formula & symmetry & case & expt. & method & remark & result \\
\hline
TlSe-type thallium monosulfide & - & - & TlS (TlS II, α-NaFeO2 type, R-3m): optical gap 1.0 eV (298 K, high-pressure phase retained at ambient pressure, uncertainty 0.1 eV, optical absorption) & HSE06 & - & calculated direct gap E$_g$^dir 1.63 eV \\
antimonselite (antimony triselenide) & - & - & a = 11.68 Å (300 K, on the paper's own axes) & HSEsol & - & lattice constant a 11.945 Å; unit-cell edge length b 3.947 Å; unit cell dimension c 11.514 Å \\
AlB2-type uranium diboride & - & - & volume 11.28 Å³/atom (diffraction) & rev-vdW-DF2 & - & mean atomic volume 11 A^3/atom \\
rock-salt titanium mononitride & Fm$\bar{3}$m & - & shear modulus 173 GPa (Brillouin scattering), Young's modulus 440 GPa, Poisson's ratio 0.25, C11 625 GPa (cubic), C12 165 GPa (cubic) & optB88-vdW & - & orientation-averaged shear modulus G 191 GPa; isotropic modulus of elasticity E 468 GPa; polycrystalline Poisson's ratio ν 0.226; C$_{11}$ 600 GPa; C$_{12}$ 127 GPa; C$_{13}$ 127 GPa \\
zircon-type ZrSiO$_4$ & - & - & band gap 6.5 eV (body-centred tetragonal, approximate) & HSE06 & - & calculated bandgap 6.5 eV \\
alpha-manganese(II) sulfide & Fm$\bar{3}$m & - & formation enthalpy -213.8 kJ/mol (alabandite, 298.15 K) & BEEF-vdW & - & enthalpy of formation -0.7 eV atom⁻¹ \\
Ca3Cr2Si3O12 & Ia-3d & - & shear modulus 92 GPa (uvarovite, garnet, single crystal, 298 K), C11 304 GPa (uvarovite, garnet, single crystal, 298 K), C12 91 GPa (uvarovite, garnet, single crystal, 298 K) & revPBE & - & orientation-averaged shear modulus G 81.5 GPa; isotropic modulus of elasticity E 203 GPa; polycrystalline Poisson's ratio ν 0.246; C$_{11}$ 258 GPa; C$_{12}$ 71.1 GPa; C$_{13}$ 71.1 GPa \\
wurtzite copper(I) hydride & - & - & - & AM05 & - & C$_{33}$ 168 GPa; C$_{44}$ 38.0 GPa; C$_{66}$ 32.8 GPa \\
high-temperature Ge$_3$Ru$_2$ & - & - & volume 14.76 Å³/atom (diffraction) & vdW-DF2 & - & mean atomic volume 17 A^3/atom \\
orthorhombic samarium chromite & - & - & - & rev-vdW-DF2 & - & longitudinal acoustic velocity (v$_L$) 6.53 km/s; S-wave velocity V$_S$ 3.53 km/s; Debye temperature (Θ$_D$) 521 K \\
eta-AuSn4 & Ccce & - & AuSn4 (Aea2): volume 24.84 Å³/atom (diffraction) & PET-OMATPES (a learned potential that was trained on r2SCAN), at its own relaxed structure and not DFT's & - & mean atomic volume 26 A^3/atom \\
matlockite-type lead bromofluoride & - & - & volume 22.10 Å³/atom (diffraction) & B3LYP & it relaxed far from the starting structure & mean atomic volume 37 A^3/atom \\
heazlewoodite (trinickel disulfide) & - & - & - & r2SCAN+rVV10 & - & net spin moment 0.0 μ_B/atom \\
orthorhombic heptachromium tricarbide & - & - & - & revPBE+D3 & - & spin moment of chromium 0.00 Bohr magnetons \\
Mn$_4$Nb$_2$O$_9$ & P$\bar{3}$c1 & - & - & r2SCAN & in its own antiferromagnetic order & net spin moment 0.0 μ_B/atom \\
KV2O4(IO3)3 & Ima2 & - & a = 14.136, b = 10.201, c = 8.064 Å (293 K, diffraction, on the paper's own axes) & rev-vdW-DF2 & - & lattice constant a 13.845 Å; unit-cell edge length b 10.227 Å; unit cell dimension c 7.923 Å \\
wulfenite (lead(II) molybdate) & I4$_1$/a & - & volume 14.90 Å³/atom (diffraction) & rev-vdW-DF2 & - & mean atomic volume 15 A^3/atom \\
Br$_6$TeTl$_2$ & P4/mnc & - & a = 7.468 Å (X-ray powder diffraction) & OFR2 & - & lattice constant a 7.261 Å; unit cell dimension c 10.965 Å \\
cerium hexaboride & Pm$\bar{3}$m & - & C44 79 GPa (CsCl-type) & vdW-DF3-opt2 & - & C$_{33}$ 492 GPa; C$_{44}$ 78.3 GPa; C$_{66}$ 78.3 GPa \\
disodium oxide & Fm$\bar{3}$m & - & a = 5.56 Å (cF12) & BEEF-vdW & - & lattice constant a 5.620 Å \\
monoclinic copper germanium sulfide & Cc & - & a = 6.44, b = 11.32, c = 6.43 Å (on the paper's own axes) & rVV10 & - & lattice constant a 6.533 Å; unit-cell edge length b 11.389 Å; unit cell dimension c 6.580 Å; ∠(a, c) 109.16 degrees \\
Rh$_2$Si & Pnma & - & - & r2SCAN & - & cohesive energy E$_{coh}$ 5.93 eV atom⁻¹ \\
zinc diarsenide & P2$_1$/c & r²SCAN-relaxed geometry & band gap 1.05 eV (monoclinic, exciton optical spectroscopy) & G₀W₀@PBE & - & calculated direct gap E$_g$^dir 0.80 eV \\
vanadyl molybdate & P4/n & - & volume 13.30 Å³/atom (diffraction) & BLYP & - & mean atomic volume 16 A^3/atom \\